Simulation summary

crystal, space group, functional, average volume per atom [Å³ per atom], experimental value
Yb2HfO4, "Pbam, orthorhombic", r²SCAN, 13, -
Pt15Sn14S18, "R3, rhombohedral", r²SCAN, 20, -
LiIn2Al3S8, "R3m, rhombohedral", r2SCAN+rVV10, 20, -
Cu11CoIn4S16, "P-4m2, tetragonal", r2SCAN+rVV10, 19, -
monazite-type calcium sulfate, "P21/c, monoclinic", r2SCAN+rVV10, 13, CaSO4 (Cmcm): volume 12.63 Å³/atom (diffraction)
CdZnSn2Sb4, "I-4, tetragonal", r2SCAN+rVV10, 33, -
DyTiO2N, "Pna21, orthorhombic", MS2, 11, -
RbLuYSbO6, "C2, monoclinic", r2SCAN0, 16, -
orthorhombic indium monosulfide, -, HSE06+D3, 23, volume 23.29 Å³/atom (diffraction)
SrTeO3 (strontium tellurite), "P21/c, monoclinic", r2SCANh, 17, "SrTeO3 (C2): volume 17.89 Å³/atom (295 K, diffraction)"
Ir2GeSiP2, "Pm, monoclinic", HSE, 15, -
GaAlS3, "Cc, monoclinic", r²SCAN, 22, -
Si13C12N, "R3, rhombohedral", r²SCAN, 10, -
TaNiB2, "Pnma, orthorhombic", GGA-PBEsol, 9, volume 9.58 Å³/atom (diffraction)
Ti2ZnN, "P63/mmc, hexagonal", r²SCAN, 13, -
Y4SiS3, "I4/mmm, tetragonal", r²SCAN, 22, -
Nb7O12F9, "R3, rhombohedral", r2SCAN+rVV10, 15, -
Li6C3Cl2, "P21/c, monoclinic", HSE, 14, -
LiRuGa2, "Fm-3m, cubic", r²SCAN, 14, volume 14.03 Å³/atom (diffraction)
RbAsP2O7, C2, r²SCAN, 16, -
CaNb2O4, "Pbcm, orthorhombic", r2SCAN+rVV10, 12, volume 12.55 Å³/atom (diffraction)
CrTiVO6, "Pc, monoclinic", r2SCAN+U, 10, -
TiV2Cu, "P4/nmm, tetragonal", r²SCAN, 14, -
PbGa2Al2O7, "C2/c, monoclinic", r²SCAN, 14, -
BaCu2S2, "I4/mmm, tetragonal", r²SCAN, 19, BaCu2S2 (Pnma): volume 19.51 Å³/atom (diffraction)
GeNb9O9Br20F, "Cm, monoclinic", r²SCAN, 25, -
Tl2GeTe3, Pnma, HSEsol, 32, -
KUS2, R-3m, r²SCAN, 27, -
half-Heusler MgAuSn, -, r²SCAN, 22, volume 21.95 Å³/atom (diffraction)
Sc2OsC2, "Pnma, orthorhombic", r2SCAN+rVV10, 14, -
NaSbSe2, "Fd-3m, cubic", r2SCAN+rVV10, 25, -
CaNiO2, R-3m, r²SCAN, 11, -